Formula & Symmetry & Case & experiment & Theory & Remark & Result \\
\hline
MoSe2 & - & sheet & - & SCAN & - & lowest q = 0 optical phonon frequency ν_opt (minus sign if imaginary) 169.7 cm-1 \\
hcp In & P63/mmc & - & In (I4/mmm): volume 26.02 Å³/atom (diffraction) & r²SCAN & - & average volume per atom 26 A^3/atom \\
orthorhombic Al3PAsSb & Imm2 & - & - & GW (G0W0@PBE) & - & calculated band gap 1.7 eV \\
monoclinic Hf2GeSiO8 & C2/m & - & - & PBEsol & - & ΔEf -2.9 eV atom⁻¹ \\
monoclinic YSc2N3 & P2/m & - & - & PET-OMAD-S (machine-learned potential) & - & ΔEf -2.0 eV atom⁻¹ \\
Pd4GeSi & Pmn21 & on the lattice of Ni4GeSi & - & LAK & - & calculated band gap 0.0 eV \\
hexagonal AuHg & P63/mmc & - & - & PBEsol & - & elastic stiffness coefficient c44 24.44 GPa \\
NiO & P4/nmm & - & - & rVV10 & - & total magnetic moment per atom 0.2 μB/atom \\
rhombohedral Li2TaNbO6 & R-3 & under uniaxial strain of +1.5% in the [11-20] direction & - & PBE & - & calculated direct gap Eg,dir 2.898 eV \\
BiSbTe3 & Cm & - & - & LDA & - & ΔEf -0.1 eV atom⁻¹ \\
nevskite (BiSe) & - & biaxial ε∥ = +1.5%, (0001) plane & unstrained BiSe (Fm-3m): volume 26.87 Å³/atom (diffraction) & LDA & - & average volume per atom 29 A^3/atom \\
rhombohedral CdZnSi2O6 & R3 & - & - & MACE-MPA-0 (machine-learned potential) & - & average volume per atom 11 A^3/atom \\
YSc2InN4 & P2/m & +1% uniaxial strain along [001] & - & HSE06 & - & calculated band gap 1.9 eV \\
trigonal Te & - & at 8 GPa & Te (P3221) at ambient pressure: volume 33.77 Å³/atom (diffraction) & PBE+D3 & doubtful: it relaxed to a cell whose proportions differ from the given one's by over 8% & average volume per atom 29 A^3/atom \\
tetragonal HfNbO4 & I41/a & - & - & r²SCAN & - & total energy with respect to the R-3m structure -31.43 meV/atom \\
cubic FeAl & Pm-3m & - & ordered moment 0 μB (for Fe) & PBE & - & DOS within ~0.2 eV of EF 1.111 states/eV per atom; average Fermi velocity 3.084 10⁵ m/s; spin polarization near the Fermi level -75.17 %; maximum site-projected spin moment 0.749 Bohr magnetons \\
alpha-Ga2O3 & - & +1.5% uniaxial deformation along [1-100], cell otherwise fixed & - & LDA & doubtful & hole effective mass (harmonic mean over directions) 1.387 m_e \\
hexagonal CdZn2O3 & P63mc & - & - & r²SCAN & - & lowest q = 0 optical phonon frequency ν_opt (minus sign if imaginary) 27.36 cm-1 \\
PbTi2SiO6 & P4/mmm & - & - & r²SCAN & - & ΔEf -2.2 eV atom⁻¹ \\
SnGa4Se7 & Pc & -0.5% uniaxial strain along [001] & unstrained SnGa4Se7 (monoclinic, Pc): band gap 2.55 eV (single crystal) & HSE06@PBE & - & calculated direct gap Eg,dir 2.574 eV \\
NaBaSnBiO6 & F-43m & - & - & PBE & - & ΔEf -1.5 eV atom⁻¹ \\
InSbSeTe2 & - & atomically thin sheet & - & vdW-DF-cx & doubtful & conduction band minimum below the vacuum level 5.3 eV \\
orthorhombic Ca2Si & - & - & band gap 0.9 eV (298 K, from conductivity slope or optical absorption edge, not stated which) & HSE06@PBE & - & calculated band gap 0.7 eV \\
tetragonal MgMnSe2 & P-4m2 & - & - & r²SCAN+rVV10 & - & total magnetic moment per atom 0.0 μB/atom \\
rhombohedral Tm2Ru3Fe12Co2 & R-3m & - & - & PBE & - & ΔEf 0.0 eV atom⁻¹ \\
ScInGa2O6 & P-3m1 & - & - & PBE0 & - & calculated band gap 4.5 eV \\
B2 TiRu & Pm-3m & - & - & r²SCAN & without LO-TO splitting & ω_max(Γ) 231 cm-1 \\
lanarkite-type Pb2MoO5 & - & - & - & PBEsol & without LO-TO splitting & ω_max(Γ) 898 cm-1 \\
rutile VO2 & - & +2% uniaxial deformation along [001], cell otherwise fixed & - & PBEsol & - & ⟨dNN⟩ 1.928 angstrom; smallest first-neighbour distance of oxygen 1.928 angstrom; longest O bond length in the first coordination shell 1.934 angstrom \\
Al2NP & R3m & -0.8% uniaxial strain along [1-100] & - & r²SCAN+D3(BJ)-ATM & - & average volume per atom 15 A^3/atom \\
tetragonal TaNbIr2 & P4/mmm & - & - & PBEsol & - & lowest q = 0 optical phonon frequency ν_opt (minus sign if imaginary) 91.71 cm-1 \\
trigonal ZrSSe & P3m1 & - & - & GW (G0W0@PBE) & - & calculated direct gap Eg,dir 1.969 eV \\